Calculated properties

| formula | space group | system | theory | result | experimental value |
|---|---|---|---|---|---|
| NaMgBN2 | I-4m2 | - | HSE06 | theoretical smallest direct gap 4.083 eV | - |
| Pb2SeTe | R-3m | - | TASK | theoretical smallest direct gap 1.395 eV | PbSe0.5Te0.5 (alloy, Fm-3m): band gap = 0.3 eV (300 K, optical gap) |
| NiPtAg2O4 | #10 | +3% uniaxial strain along [010], other dimensions held | r2SCAN | theoretical smallest direct gap 0.766 eV | - |
| CaSnTe2 | P4/mmm | - | HSE06 | theoretical smallest direct gap 0.520 eV | - |
| arsenopyrite-type FeSbS | - | - | DD-r2SCANH | theoretical smallest direct gap 1.167 eV | - |
| cubic potassium metatantalate | - | -2% uniaxial strain along [111] | HSE06 | theoretical smallest direct gap 4.048 eV; energy difference ΔE with respect to the unstrained lattice 4.655 meV per atom; uniaxial normal stress (compression negative) -5.729 GPa | unstrained KTaO3 (Pm-3m): smallest direct gap = 4.35 eV (single crystal, spectroscopic ellipsometry) |
| Ag2CdSiSe4 | #121 | - | PBEsol | theoretical smallest direct gap 0.327 eV | - |
| wurtzite-derived Mg2PN3 | - | -1% biaxial strain in the (100) plane | DD-RSH-CAM | theoretical smallest direct gap 7.005 eV | - |
| ScAlN2 | P3m1 | -0.75% uniaxial strain along [11-20] | DD-PBE0 | theoretical smallest direct gap 4.473 eV | - |
| K2CdTe2 | #72 | - | TASK | theoretical smallest direct gap 3.288 eV | - |
| Ba3Ca4O7 | #71 | - | DSH | theoretical smallest direct gap 5.335 eV | - |
| RbBrF6 (rubidium hexafluoridobromate(V)) | #166 | -1.5% biaxial strain in the (10-10) plane | TPSSh | theoretical smallest direct gap 4.982 eV | - |
| Ba2Mg2As2O | #139 | - | r2SCAN0 | theoretical smallest direct gap 1.946 eV | - |
| HfZrTi2S8 | #156 | -3% uniaxial strain along [11-20], other dimensions held | HSE06+D3(BJ) | theoretical smallest direct gap 1.101 eV | - |
| BeO (beryllium monoxide) | #176 | at 4.5 GPa | SG4 | theoretical smallest direct gap 6.724 eV | BeO (P63mc) at ambient pressure: band gap = 10.5 eV (300 K, average over anisotropy) |
| Cs2Na3H5 | #12 | - | HSE06 | theoretical smallest direct gap 3.911 eV | - |
| Cs3TaO2S2 | Imm2 | at 1 GPa | HSE06 | theoretical smallest direct gap 4.296 eV | - |
| chalcopyrite AgGaSe2 | I-42d | - | r2SCAN+D3(BJ) | theoretical smallest direct gap 0.855 eV | band gap = 1.79 eV (single crystal, 80 K, optical absorption edge) |
| CdZn6S7 | #160 | - | PBE0 | theoretical smallest direct gap 3.424 eV; G_Hill 31.39 GPa; E_Hill 82.35 GPa; C11 121.5 GPa; C12 50.39 GPa; C13 43.85 GPa | - |
| Mg2Hg2SSe3 | #156 | -3% biaxial strain in the (10-10) plane, other dimensions held | HSE06 | theoretical smallest direct gap 1.029 eV; energy difference ΔE with respect to the unstrained lattice 18.41 meV per atom; mean in-plane stress σ_∥ (positive = tensile) -3.843 GPa | - |
| Na4RaP2 | #166 | - | HSE06 | theoretical smallest direct gap 1.356 eV | - |
| In2ZrF6 | #12 | - | HSE06 | theoretical smallest direct gap 3.905 eV | - |
| 2H-CuAlO2 | P63/mmc | - | HSE06 | theoretical smallest direct gap 3.963 eV | - |
| GeSiC2 | #160 | - | r2SCAN50 | theoretical smallest direct gap 5.440 eV | - |
| PS2 | #12 | - | r2SCAN+D3(BJ) | theoretical smallest direct gap 1.125 eV | - |
| Sc6YBiO12 | #148 | - | TPSS | theoretical smallest direct gap 2.933 eV | - |
| TiSn3C4 | #160 | - | HSEsol | theoretical smallest direct gap 2.462 eV | - |
| K2SeI4 | #139 | - | DSH | theoretical smallest direct gap 3.416 eV | - |
| RbLiTiF6 | P312 | - | HSE06 | theoretical smallest direct gap 7.297 eV | - |
| HfPb2SiO8 | #119 | - | HSE06 | theoretical smallest direct gap 2.428 eV | - |
| 3R-molybdenum(IV) selenide | - | - | HSE06+D3(BJ) | theoretical smallest direct gap 1.923 eV | MoSe2 (P63/mmc): smallest direct gap = 1.54 eV (spectroscopic ellipsometry) |
| Mg2Cd5STe6 | #160 | +2.4% biaxial strain in the (0001) plane, other dimensions held | GW (G0W0@r2SCAN) | theoretical smallest direct gap 1.343 eV | - |